Calculated properties

[PET-OMat-S (machine-learned potential)] Hg2O (Pn-3m, No. 224): volume = 24.6 Å³/atom
[DFT-PBE] TiVMoN3 (P3m1, No. 156): volume = 9.5 Å³/atom
[SCAN] rock-salt SnTe (Fm-3m, No. 225): volume = 31.7 Å³/atom; vs experiment: volume = 31.55 Å³/atom (diffraction)
[CHGNet 0.3.0 (machine-learned potential)] B2 CsI, at 2 GPa: volume = 44.2 Å³/atom; vs experiment: CsI (Pm-3m) at ambient pressure: volume = 47.62 Å³/atom (diffraction)